DFT results

Crystal & Symmetry & Case & Theory & Result & lab value \\
\hline
WMoS2Se2 & Cm & - & PBE+D3(BJ) & volume 19 Å³ per atom & - \\
WC-type tantalum mononitride & - & neutral interstitial N (N_{i}), 36-atom cell & LDA & DOS near EF (about ±0.4 eV) 0.137 states/eV per atom & - \\
1T-vanadium(IV) telluride & P-3m1 & freestanding sheet, 4 layers & r²SCAN+D3(BJ) & work function Φ 5.0 eV & VTe2 (P-3m1): work function = 4.7 eV (film, 1 layer, (001) face, 300 K, synchrotron photoemission) \\
SrBiSbO6 & P312 & - & PBEsol & a 5.439 Å; c lattice constant 5.351 Å; density 6.231 g/cm^3; average nearest-neighbor distance ⟨dNN⟩ 2.080 Å; minimum nearest-neighbour distance 2.009 Å & - \\